First-principles data

Within PET-OMAD-S (machine-learned potential), Sr₂TiSnO₆ (P4/mmm) (at 6 GPa) is found to have a lowest optical phonon at the zone centre (negative if imaginary) of -147.2 cm⁻¹.

Within MACE-MPA-0 (machine-learned potential), Fe₅Mn₃ (Im3̄m) is found to have a lowest optical phonon at the zone centre (negative if imaginary) of 87.76 cm⁻¹.

Within PET-MAD-S 1.6 (machine-learned potential), 4H-Si is found to have a lowest optical phonon at the zone centre (negative if imaginary) of 93.92 cm⁻¹.

Within r2SCAN+D3(BJ), alpha-PbO2-type GeO₂ (Pbcn) is found to have a lowest optical phonon at the zone centre (negative if imaginary) of 201.2 cm⁻¹, a mean electronic relative permittivity of 4.077 and a long-wavelength refractive index (mean over directions) of 2.019. Measurements on GeO2 (P42/mnm) find an electronic permittivity of 4.1 (in the basal plane). Measurements on GeO2 (phase not stated) find a refractive index of 1.708 (at 589 nm, 4-coordinate polymorph).

ordered Mg₀.₅Cd₀.₂₅Zn₀.₂₅Te (P3m1) was studied in PET-OMAD-S+D3(BJ) (machine-learned potential), where its lowest optical phonon at the zone centre (negative if imaginary) equals 24.74 cm⁻¹.

LaLuAl₂O₆ (P3̄m1) was studied in SevenNet-0 (machine-learned potential), where its lowest optical phonon at the zone centre (negative if imaginary) equals 85.01 cm⁻¹.

Within PBEsol, ordered Sn₀.₅Si₀.₅O₂ (P321) is found to have a lowest optical phonon at the zone centre (negative if imaginary) of -72.00 cm⁻¹, a mean electronic relative permittivity of 2.575, a long-wavelength refractive index (mean over directions) of 1.605 and a birefringence (extraordinary less ordinary index) of -0.045.

AuC₆ (P6/mmm) was studied in PBEsol, where its lowest optical phonon at the zone centre (negative if imaginary) equals -56.89 cm⁻¹.

Within r2SCAN, NiAl (R-3m) (+1.6% biaxial strain in the (0001) plane) is found to have a lowest optical phonon at the zone centre (negative if imaginary) of 199.2 cm⁻¹.

Within PET-OMat-S (machine-learned potential), TaNbTiSi₆ (P2) is found to have a lowest optical phonon at the zone centre (negative if imaginary) of 120.2 cm⁻¹.

Within MEAM (force field), fct FePt (biaxial ε∥ = +1.6%, (001) plane) is found to have a lowest optical phonon at the zone centre (negative if imaginary) of 182.6 cm⁻¹.

LuNbO₄ (P2₁) was studied in SevenNet-l3i5 (machine-learned potential), where its lowest optical phonon at the zone centre (negative if imaginary) equals 92.61 cm⁻¹.

Within PBE, ordered Cd₀.₅Zn₀.₅Se₀.₅Te₀.₅ (R3m) (biaxial ε∥ = -1.6%, (0001) plane) is found to have a lowest optical phonon at the zone centre (negative if imaginary) of 38.63 cm⁻¹.

CdCu₅ (P6/mmm) was studied in PET-OMAD-S (machine-learned potential), where its lowest optical phonon at the zone centre (negative if imaginary) equals -58.61 cm⁻¹.

KLaRu2O6 (Amm2) (+1.5% biaxial strain in the (001) plane) was studied in PBEsol, where its lowest optical phonon at the zone centre (negative if imaginary) equals 105.5 cm⁻¹.

ordered Si₀.₅Ge₀.₅ (Pmma) (-0.8% strain applied along the [001] axis) was studied in PET-MAD-S 1.6 (machine-learned potential), where its lowest optical phonon at the zone centre (negative if imaginary) equals 109.8 cm⁻¹.

Mo3ReS8 (Imm2) was studied in GFN1-xTB (tight binding) (remark: doubtful: it relaxed to a cell whose proportions differ from the given one's by over 8%), where its lowest optical phonon at the zone centre (negative if imaginary) equals 18.14 cm⁻¹.

Within LDA, 2H-WSe₂ (P6₃/mmc) (biaxial ε∥ = +2%, (0001) plane) is found to have a lowest optical phonon at the zone centre (negative if imaginary) of 23.98 cm⁻¹.

cassiterite (SnO₂) (-0.75% strain applied along the [100] axis) was studied in rigid-ion Morse (force field), where its lowest optical phonon at the zone centre (negative if imaginary) equals 170.0 cm⁻¹.

Rb₂NiF₆ (Fm3̄m) was studied in PBE, where its lowest optical phonon at the zone centre (negative if imaginary) equals 69.33 cm⁻¹, its mean electronic relative permittivity equals 2.259, its long-wavelength refractive index (mean over directions) equals 1.503 and its birefringence (extraordinary less ordinary index) equals 0.000.

NaCuRe₂O₈ (I4̄) was studied in SevenNet-l3i5 (machine-learned potential), where its lowest optical phonon at the zone centre (negative if imaginary) equals 28.95 cm⁻¹.

Within r2SCAN, Al4PAs2Sb (Pmm2) is found to have a lowest optical phonon at the zone centre (negative if imaginary) of 75.32 cm⁻¹.

Within PET-OMat-S (machine-learned potential), ordered BeZnS₁.₇₅Se₀.₂₅ (P3m1) is found to have a lowest optical phonon at the zone centre (negative if imaginary) of 37.02 cm⁻¹.

InSn (P6₃/mmc) (biaxial ε∥ = -0.5%, (112̄0) plane) was studied in MACE-MPA-0 (machine-learned potential), where its lowest optical phonon at the zone centre (negative if imaginary) equals 62.62 cm⁻¹.